Calculated properties

According to PBEsol, Y3Zr2N4 (space group P-3m1, No. 164) has a ΔHf of -1.68 eV atom⁻¹.
At the HSEsol level, MgGa2SnAs4 (space group I-42m, No. 121) shows a ΔHf of -0.39 eV atom⁻¹.
At the r2SCAN level, Y3Cu2Ga3 (space group Cmcm, No. 63) shows a ΔHf of -0.61 eV atom⁻¹.
At the r2SCAN level, Hf2CuSi2 (space group P4/mbm, No. 127) shows a ΔHf of -0.62 eV atom⁻¹.
At the r2SCAN level, PdSc2O4 (space group I4/mmm, No. 139) shows a ΔHf of -2.57 eV atom⁻¹.
At the r2SCAN level, Ca2HgCdSe4 (space group I-42m) shows a ΔHf of -1.23 eV atom⁻¹.
According to r²SCAN+rVV10, InAlS3 (space group P6_1, No. 169) has a ΔHf of -1.01 eV atom⁻¹.
At the r2SCAN level, PrRuSn (space group Pnma, No. 62) shows a ΔHf of -0.55 eV atom⁻¹.
According to r2SCAN, CaCo2Ga3 (space group Cmcm, No. 63) has a ΔHf of -0.34 eV atom⁻¹.
According to r²SCAN+rVV10, In11S16 (space group P-4m2, No. 115) has a ΔHf of -0.75 eV atom⁻¹.
At the r2SCAN level, boron subarsenide (B6As) shows a ΔHf of -0.21 eV atom⁻¹.
At the r2SCAN level, Ta2BS (space group P6_3/mmc, No. 194) shows a ΔHf of -0.95 eV atom⁻¹.
When FeSi (P213) is measured, the formation enthalpy is -78.659 kJ/mol (298 K). At the r2SCAN level, B2 iron monosilicide shows a ΔHf of -0.27 eV atom⁻¹.
At the r2SCAN level, PaSc3Pd12 (space group Im-3m) shows a ΔHf of -0.92 eV atom⁻¹.
In the lab, Zn2Te3O8 (C2/c) shows a formation enthalpy of -1722 kJ/mol (powder, 298.15 K, acid-solution calorimetry in 5 N HCl). According to r²SCANh, Zn2Te3O8 (space group C2/c, No. 15) has a ΔHf of -1.27 eV atom⁻¹.
At the r2SCAN level, ScTaC (space group R-3m, No. 166) shows a ΔHf of -0.65 eV atom⁻¹.
According to r2SCAN, Sc2MgCu3 (space group P-3m1) has a ΔHf of -0.22 eV atom⁻¹.
Experimentally, FeSb (P63/mmc) has a formation enthalpy of -10 kJ/mol (298 K). At the r2SCAN level, NiAs-type iron monoantimonide shows a ΔHf of 0.09 eV atom⁻¹.
In the lab, As2Te3 (C2/m) shows a formation enthalpy of -9 kcal/mol (298 K). At the r²SCAN+D4 level, β′-arsenic telluride (space group P2_1/m, No. 11) shows a ΔHf of 0.01 eV atom⁻¹.
According to r²SCAN+rVV10, Zr2Nb2C3 (space group C2/m, No. 12) has a ΔHf of -0.86 eV atom⁻¹.
According to r2SCAN, Zr2AsTe (space group R3m) has a ΔHf of -1.12 eV atom⁻¹.
At the r²SCAN+rVV10 level, Cd5Te4Se (space group I-4) shows a ΔHf of -0.55 eV atom⁻¹.
According to r²SCAN+rVV10, Ba3Si2As4 (space group C2/c, No. 15) has a ΔHf of -1.00 eV atom⁻¹.
At the r2SCAN level, Ti2N2F (space group I4/mmm) shows a ΔHf of -2.34 eV atom⁻¹.